Simulation summary

When C10H8As3O6V in C2, no. 5 is calculated with HSE06+D3 (remark: doubtful: it relaxed to a cell whose proportions differ from the given one's by over 8%), the theoretical electronic band gap is 2.90 eV.

When RhCoBaP2 in I-4m2, no. 119 is calculated with PET-OMat-S (machine-learned potential), the arithmetic mean of the Voigt and Reuss shear moduli is 31.51 GPa, the E_VRH is 82.62 GPa, the single-crystal elastic constant C11 is 129.0 GPa, the single-crystal elastic constant C12 is 29.62 GPa, the single-crystal elastic constant C13 is 62.73 GPa and the single-crystal elastic constant C33 is 88.64 GPa.

When YScTl2Se4 in P2/m is calculated with r2SCAN meta-GGA, the aggregate shear-wave velocity VS is 2.033 km s⁻¹ and the ΘD (elastic) is 222.3 K.

When TiK2N2 in P-3m1, no. 164 is calculated with N12-SX, the mean density of states in a window of roughly ±0.2 eV centred on EF is 0.231 states/eV per atom.

When BaGe3O4 in P-62c, no. 190 (in the BaSn3O4 lattice) is calculated with r2SCAN+rVV10, the electron effective mass is 0.42 m_e.

When HgZnS2 in P2_1/m, no. 11 is calculated with rev-vdW-DF2, the theoretical minimum direct energy gap is 0.700 eV.

When Au2BaP4 in Fddd, no. 70 (at p = 2 GPa) is calculated with HSE06 hybrid DFT, the theoretical minimum direct energy gap is 1.181 eV.

We ran r2SCAN meta-GGA on Al2V3 in P4/mbm, no. 127 (at p = 10 GPa) and found that its a-axis lattice constant is 6.524 Å, its lattice parameter c is 3.158 Å, its mass density is 5.109 g/cc, its ⟨dNN⟩ is 2.439 Å and its avg. 1NN shell distance (V site) is 2.678 Å.

We ran PBEsol+U on Cr2CdGeO6 in R3, no. 146 and found that its magnetic moment per atom is 0.60 μB per atom.

When ReMnB8 in P2/m, no. 10 is calculated with HSE06 hybrid DFT, the magnetic moment per atom is 0.16 μB per atom.

We ran OFR2 on Co5Mn3 in Pmm2, no. 25 (remark: doubtful) and found that its magnetic moment per atom is 0.28 μB per atom.

We ran DFT-LDA on Sn3Cu7Co2 in Imm2, no. 44 and found that its mean density of states in a window of roughly ±0.4 eV centred on EF is 0.600 states/eV per atom and its largest on-site spin moment is 0.000 μ_B.

When Al4CuNi in P3m1, no. 156 ((10-10) biaxial strain, ε = -2%) is calculated with r2SCAN meta-GGA, the lattice parameter c is 12.16 Å, the mass density is 4.723 g/cc, the ⟨dNN⟩ is 2.512 Å, the shortest Ni nearest-neighbour distance is 2.424 Å, the longest Ni–X distance (X = first-shell neighbor) is 2.799 Å and the out-of-plane strain normal to (10-10) is 1.825 %.

We ran MS2 on AlPt2Cr in P4/mmm, no. 123 and found that its mean density of states in a window of roughly ±0.4 eV centred on EF is 0.389 states/eV per atom and its largest on-site spin moment is 3.381 μ_B.

When PdFeSc4 in P4/mmm, no. 123 is calculated with PET-OMat-S (machine-learned potential), the E_form is -0.32 eV atom⁻¹.

When Al2AuAgO4 in C2, no. 5 is calculated with HSE06+D3 (remark: doubtful: it relaxed to a cell whose proportions differ from the given one's by over 8%), the cell volume per atom is 17.0 Å3/atom.

When MoVP2 in P6_3/mmc, no. 194 (in the MnMoP2 lattice) is calculated with DFT (PBEsol), the mean density of states in a window of roughly ±0.2 eV centred on EF is 0.549 states/eV per atom, the arithmetic mean of the Voigt and Reuss shear moduli is 142.4 GPa, the E_VRH is 358.4 GPa, the single-crystal elastic constant C11 is 333.3 GPa, the single-crystal elastic constant C12 is 132.9 GPa and the single-crystal elastic constant C13 is 228.1 GPa.

We ran PET-OMat-S (machine-learned potential) on PbHgKCs in Ama2, no. 40 and found that its cell volume per atom is 45.9 Å3/atom.

We ran r2SCAN+rVV10 on Al5Cu3NiIr in P4mm, no. 99 and found that its cell volume per atom is 12.7 Å3/atom.

We ran BEEF-vdW on B20 SnRh and found that its cell volume per atom is 17.9 Å3/atom. As measured, it has a volume of 16.92 Å³/atom (diffraction).

We ran r2SCAN meta-GGA on PtCr in Pmma, no. 51 ((001) biaxial strain, ε = -2%) and found that its cell volume per atom is 14.1 Å3/atom.

We ran SCAN on K2PtCl6-type Rb2TeCl6 and found that its cell volume per atom is 29.7 Å3/atom. Measurements on it find a volume of 29.77 Å³/atom (diffraction).

When Fe2CaSi2 in I4/mmm, no. 139 (at p = 2 GPa) is calculated with r2SCAN+SOC, the magnetic moment per atom is 0.80 μB per atom.

When PtPd5Co6Fe4 in P-1, no. 2 is calculated with DFT (PBEsol), the cell volume per atom is 12.5 Å3/atom.

We ran vdW-DF-cx on HfSc2Ba3O9 in P-3m1, no. 164 ((0001) biaxial strain, ε = +0.5%) and found that its mean density of states in a window of roughly ±0.4 eV centred on EF is 0.798 states/eV per atom, its strain-induced change in total energy is 0.331 meV/atom and its mean in-plane stress (negative in compression) is 1.197 GPa.

When La4Pd3Li in Pmm2 is calculated with vdW-DF-cx, the mean density of states in a window of roughly ±0.2 eV centred on EF is 0.958 states/eV per atom.

When CrVN in P-31m, no. 162 is calculated with mBEEF, the mean density of states in a window of roughly ±0.4 eV centred on EF is 0.879 states/eV per atom.

When Ir3B2 in Imma, no. 74 (-0.5% axial strain in the [001] direction) is calculated with DFT (PBEsol), the cell volume per atom is 11.6 Å3/atom.

We ran rVV10 on Cd3Sn2Se2Te3 in C2/m and found that its mean density of states in a window of roughly ±0.2 eV centred on EF is 0.175 states/eV per atom.

We ran optPBE-vdW on AlTi2C MAX phase in P6_3/mmc, no. 194 ((10-10) biaxial strain, ε = +4.5%) and found that its mean density of states in a window of roughly ±0.2 eV centred on EF is 0.390 states/eV per atom, its strain-induced change in total energy is 50.22 meV/atom and its mean in-plane stress (negative in compression) is 11.62 GPa.

We ran HSE06 hybrid DFT on Ba2SO in Pmma, no. 51 and found that its theoretical electronic band gap is 2.30 eV.

We ran r2SCAN meta-GGA on Pd4TiHf in P4_2/mmc, no. 131 and found that its mean density of states in a window of roughly ±0.4 eV centred on EF is 0.558 states/eV per atom and its total energy with respect to the Cmmm-ordered phase is -5.862 meV/atom.